{"formula": "HfTeH2", "sg": "#160", "case": "As substituting for Te, 1 out of 16", "xc": "HSE06 hybrid DFT", "theoretical maximum gap around the Fermi energy [eV]": 0.714, "theoretical highest occupied to lowest unoccupied eigenvalue gap [eV]": 0.000}
{"formula": "Ba3Fe2O5Br2", "sg": "#199", "case": "N substituting for O (4-fold site), 1 out of 10", "xc": "PBE0", "remark": "not the ground state", "theoretical maximum gap around the Fermi energy [eV]": 3.355, "theoretical highest occupied to lowest unoccupied eigenvalue gap [eV]": 3.355, "total spin moment ms of the cell [μB]": 19, "largest on-site spin moment [μB]": 4.109}
{"formula": "SnGe2Si13", "sg": "#8", "xc": "TPSSh", "theoretical maximum gap around the Fermi energy [eV]": 0.662, "theoretical highest occupied to lowest unoccupied eigenvalue gap [eV]": 0.662}
{"formula": "NaInP", "sg": "#12", "case": "neutral Na vacancy, calculated in a cell of 36 atoms", "xc": "HSE06 hybrid DFT", "theoretical maximum gap around the Fermi energy [eV]": 0.910, "theoretical highest occupied to lowest unoccupied eigenvalue gap [eV]": 0.000}
{"formula": "Pb3S2Te", "sg": "#2", "case": "Sb substituting for Te, 1 out of 4", "xc": "HSE06 hybrid DFT", "theoretical maximum gap around the Fermi energy [eV]": 0.747, "theoretical highest occupied to lowest unoccupied eigenvalue gap [eV]": 0.000}
{"formula": "magnesium aluminum oxide spinel", "sg": "#227", "case": "Cu substituting for Al, 1 out of 16", "xc": "GW (G0W0@r²SCAN)", "remark": "doubtful", "theoretical maximum gap around the Fermi energy [eV]": 4.163}
{"formula": "Sr2AgO2Br", "sg": "R-3m", "case": "Hg substituting for Ag, 1 in 4", "xc": "CAM-B3LYP", "remark": "doubtful", "theoretical maximum gap around the Fermi energy [eV]": 4.039}
{"formula": "Zn2SiO4-V", "sg": "Imma", "xc": "mTASK", "theoretical maximum gap around the Fermi energy [eV]": 4.034, "theoretical highest occupied to lowest unoccupied eigenvalue gap [eV]": 4.034, "observed": "Zn2SiO4 (willemite, R-3): band gap = 5.4 eV"}
{"formula": "LiCaCl3", "sg": "R3c", "case": "neutral Li-on-Ca antisite, 40-atom cell", "xc": "DSH", "theoretical maximum gap around the Fermi energy [eV]": 7.545, "total spin moment ms of the cell [μB]": 1, "largest on-site spin moment [μB]": 0.159}
{"formula": "Cd3Zn2S4Te", "sg": "#44", "xc": "DD-r²SCANH", "theoretical maximum gap around the Fermi energy [eV]": 1.711, "theoretical highest occupied to lowest unoccupied eigenvalue gap [eV]": 1.711}
{"formula": "Zn2SeMoO7", "sg": "#4", "case": "P substituting for O (site 6 of 7), 1 out of 28", "xc": "HSE06 hybrid DFT", "theoretical maximum gap around the Fermi energy [eV]": 2.050, "theoretical highest occupied to lowest unoccupied eigenvalue gap [eV]": 2.050, "total spin moment ms of the cell [μB]": 1, "largest on-site spin moment [μB]": 0.450}
{"formula": "MgMoN2", "sg": "#194", "case": "Cd substituting for Mg, 1 out of 8", "xc": "HSE06 hybrid DFT", "theoretical maximum gap around the Fermi energy [eV]": 1.192, "theoretical highest occupied to lowest unoccupied eigenvalue gap [eV]": 1.192}
{"formula": "strontium dialuminate", "sg": "#15", "xc": "GAM", "theoretical maximum gap around the Fermi energy [eV]": 3.889, "theoretical highest occupied to lowest unoccupied eigenvalue gap [eV]": 3.889, "observed": "SrAl4O7 (C2/c): optical gap = 5.11 eV (powder, doped with 15% Dy3+, combustion synthesis, UV absorption)"}
{"formula": "Ba5Bi2O2", "sg": "#123", "case": "As substituting for Bi (12-fold site), 1 out of 8", "xc": "DD-r²SCANH", "theoretical maximum gap around the Fermi energy [eV]": 1.061, "theoretical highest occupied to lowest unoccupied eigenvalue gap [eV]": 1.061}
{"formula": "Cu3VSe2Te2", "sg": "#35", "case": "Bi substituting for Te, 1 out of 8", "xc": "HSE06 hybrid DFT", "theoretical maximum gap around the Fermi energy [eV]": 0.974, "theoretical highest occupied to lowest unoccupied eigenvalue gap [eV]": 0.000}
{"formula": "NaMnBi", "sg": "#129", "xc": "AM05+U", "theoretical maximum gap around the Fermi energy [eV]": 0.665, "theoretical highest occupied to lowest unoccupied eigenvalue gap [eV]": 0.665}
{"formula": "AsSeCl", "sg": "#12", "case": "neutral Se vacancy, calculated in a cell of 36 atoms", "xc": "HSE06+D3(BJ)", "theoretical maximum gap around the Fermi energy [eV]": 1.809, "theoretical highest occupied to lowest unoccupied eigenvalue gap [eV]": 1.809}
{"formula": "Hf2ZrSnSe8", "sg": "#10", "case": "As substituting for Se (site 3 of 4), 1 out of 16", "xc": "HSE06+D3(BJ)", "theoretical maximum gap around the Fermi energy [eV]": 0.223, "theoretical highest occupied to lowest unoccupied eigenvalue gap [eV]": 0.000}
{"formula": "CdGa4P4S", "sg": "#8", "xc": "HSE06 hybrid DFT", "theoretical maximum gap around the Fermi energy [eV]": 2.402, "theoretical highest occupied to lowest unoccupied eigenvalue gap [eV]": 2.402}
{"formula": "YSc4AlN6", "sg": "#6", "xc": "DD-RSH-CAM", "theoretical maximum gap around the Fermi energy [eV]": 1.410, "theoretical highest occupied to lowest unoccupied eigenvalue gap [eV]": 1.410}
{"formula": "WMoS2Te2", "sg": "#6", "xc": "DD-PBE0", "theoretical maximum gap around the Fermi energy [eV]": 0.919, "theoretical highest occupied to lowest unoccupied eigenvalue gap [eV]": 0.919}
{"formula": "Sr3Al2MoO9", "sg": "#164", "case": "neutral Mo antisite on the Al site, calculated in a cell of 45 atoms", "xc": "DD-r²SCANH", "theoretical maximum gap around the Fermi energy [eV]": 1.719, "theoretical highest occupied to lowest unoccupied eigenvalue gap [eV]": 1.294, "total spin moment ms of the cell [μB]": 3, "largest on-site spin moment [μB]": 0.737}
{"formula": "Zn7S4Te3", "sg": "#160", "case": "neutral Cu interstitial defect, calculated in a cell of 42 atoms", "xc": "HSE06 hybrid DFT", "remark": "doubtful", "theoretical maximum gap around the Fermi energy [eV]": 1.240, "total spin moment ms of the cell [μB]": 0.500, "largest on-site spin moment [μB]": 0.060}
{"formula": "aluminium tetraoxycarbide", "sg": "#36", "case": "Ti substituting for Al (site 2 of 3), 1 out of 24", "xc": "GW (G0W0@r²SCAN)", "theoretical maximum gap around the Fermi energy [eV]": 3.457, "theoretical highest occupied to lowest unoccupied eigenvalue gap [eV]": 1.879}
{"formula": "Ca3SiO", "sg": "#74", "case": "Bi substituting for Si, 1 out of 8", "xc": "HSE06 hybrid DFT", "theoretical maximum gap around the Fermi energy [eV]": 0.537, "theoretical highest occupied to lowest unoccupied eigenvalue gap [eV]": 0.000, "observed": "undoped Ca3SiO (Imma): band gap = 0.87 eV (powder, diffuse reflectance)"}
{"formula": "InAl6P4As3", "sg": "#160", "xc": "HSE06 hybrid DFT", "theoretical maximum gap around the Fermi energy [eV]": 1.877, "theoretical highest occupied to lowest unoccupied eigenvalue gap [eV]": 1.877}
{"formula": "Na4LiI5", "sg": "#71", "xc": "DD-r²SCANH", "theoretical maximum gap around the Fermi energy [eV]": 6.174, "theoretical highest occupied to lowest unoccupied eigenvalue gap [eV]": 6.174}
{"formula": "Ba2MgBi2", "sg": "#36", "case": "Sn substituting for Bi (8-fold site), 1 out of 12", "xc": "r2SCAN meta-GGA", "theoretical maximum gap around the Fermi energy [eV]": 0.677, "theoretical highest occupied to lowest unoccupied eigenvalue gap [eV]": 0.000}
{"formula": "SrN6", "sg": "#70", "case": "neutral N vacancy (3-fold site), calculated in a cell of 56 atoms", "xc": "r2SCAN meta-GGA", "theoretical maximum gap around the Fermi energy [eV]": 3.570, "theoretical highest occupied to lowest unoccupied eigenvalue gap [eV]": 0.520}
{"formula": "Ag2CdSnS3Se", "sg": "#8", "xc": "HSE06 hybrid DFT", "theoretical maximum gap around the Fermi energy [eV]": 1.148, "theoretical highest occupied to lowest unoccupied eigenvalue gap [eV]": 1.148}
{"formula": "Mo2Se3Te", "case": "neutral Se antisite on the Te site in a sheet, calculated in a cell of 36 atoms", "xc": "r2SCAN meta-GGA", "theoretical maximum gap around the Fermi energy [eV]": 1.394, "theoretical highest occupied to lowest unoccupied eigenvalue gap [eV]": 1.394}
{"formula": "RbKAlF5", "sg": "#47", "case": "Tl substituting for K, 1 out of 4", "xc": "GW (G0W0@PBE)", "theoretical maximum gap around the Fermi energy [eV]": 8.729, "theoretical highest occupied to lowest unoccupied eigenvalue gap [eV]": 8.729}